crystal	symmetry	theory	calculated band gap Eg [eV]	expt.
Tl2ZnO4	Fd-3m	DFT-HSE06	1.11	-
chalcopyrite CuBTe2	-	HSE06+D3	1.76	-
TlLa15AcIr15O48	P1	r2SCANh	1.92	-
Ca10As2S7	C2/m	DFT-HSE06	0.80	-
Ba2Cu2HfTe5	C2/m	DFT-HSE06	0.30	-
Bi2OS2	P4/nmm	G0W0 with spin-orbit coupling	0.76	optical gap = 0.99 eV (from a Tauc plot that assumes a direct transition, at an unstated temperature, by diffuse reflectance, on a powder)
Ba4Mo14N21	P-6	DFT-r2SCAN	0.00	-
Pd3Se6S2	R-3	r2SCAN+rVV10	0.00	-